DFT results

compound, space group, system, functional, result, observed
CdTiO3, "P6_3/mmc, No. 194", -, HSEsol, theoretical band gap 2.17 eV, CdTiO3 (phase not stated): band gap = 2.8 eV
ScFeP, "P-62m, No. 189", -, r2SCAN, maximum on-site magnetic moment 1.98 μ_B; magnetization 0.13 T; absolute DOS spin polarization at EF 34 %; energy of the lowest non-ferromagnetic order relative to the ferromagnetic state -48 meV per magnetic atom, -
CaYMnNbO6, "Pc, No. 7", -, r2SCAN, G 68 GPa; E-modulus 178 GPa, -
Pt2MoP7F24, "R3m, No. 160", (01-12)-oriented surface, r²SCAN+rVV10, surface energy 0.12 J m⁻², -
Ta2IrPtGaGe, R3m, -, r2SCAN, bulk elastic modulus 204 GPa, -
triclinic CuWO4, -, start: r²SCAN, G0W0@r²SCAN, "G₀W₀(r²SCAN) bandgap 2.28 eV; minimum direct quasiparticle gap within a single spin channel (G_0W_0, r²SCAN starting point) 2.33 eV; splitting between majority- and minority-spin conduction band minima in r²SCAN-based G0W0 0.00 eV; VBM spin splitting from G0W0 with an r2SCAN starting point 0.00 eV", "band gap = 2.3 eV (triclinic, wolframite-related, 300 K, optical absorption)"
KNi2O4, "R-3m, No. 166", -, r²SCAN+U, volume 12.5 Å3/atom, -
Y3O3SeCl, "R-3m, No. 166", (0001)-oriented surface, r²SCAN+rVV10, surface energy 0.11 J m⁻², -